Within DFT (r2SCAN), monoclinic YAu₃Ga₂ (space group C2/m, monoclinic) is found to have a formation energy per atom of -0.58 eV per atom.
hexagonal U₂RhGa₃ (space group P6₃/mmc, hexagonal) was studied in DFT (r2SCAN), where its formation energy per atom equals -0.50 eV per atom.
tetragonal PrIr₂Sb₂ (space group P4/nmm, tetragonal) was studied in DFT (r2SCAN), where its formation energy per atom equals -0.69 eV per atom.
Within r2SCAN+rVV10, cubic magnesium antimonide (Mg₃Sb₂) (space group Ia-3, cubic) is found to have a formation energy per atom of -0.49 eV per atom. Measurements on Mg3Sb2 (trigonal, P-3m1) find a formation enthalpy of -313 kJ/mol, or -0.649 eV/atom (298 K).
Within r2SCAN+rVV10, rhombohedral Na₃CuSe₂ (space group R-3c, rhombohedral) is found to have a formation energy per atom of -0.96 eV per atom.
Within vdW-DF3-opt2, SnSb2Te4 (space group R-3m) is found to have a formation energy per atom of -0.17 eV per atom. Experimentally, it has a formation enthalpy of -143.6 kJ/mol (powder, 298 K, EMF of concentration cells).
monoclinic Nb₂Tc₂C₃ (space group C2/m, monoclinic) was studied in DFT (r2SCAN), where its formation energy per atom equals -0.28 eV per atom.
Within DFT (r2SCAN), tetragonal Zr₄Cu₃ (space group I4/mmm, tetragonal) is found to have a formation energy per atom of -0.12 eV per atom.
ErPdSb (space group F-43m) was studied in DFT (r2SCAN), where its formation energy per atom equals -1.25 eV per atom.
Within vdW-DF-cx, Pb3Te2Br2 (space group R-3m) is found to have a formation energy per atom of -0.57 eV per atom.
Within DFT (r2SCAN), orthorhombic NbVO₅ (space group Pnma, orthorhombic) is found to have a formation energy per atom of -2.73 eV per atom.
Within DFT (r2SCAN), V2MnCo3Ga2 (space group Pn-3m) is found to have a formation energy per atom of -0.28 eV per atom.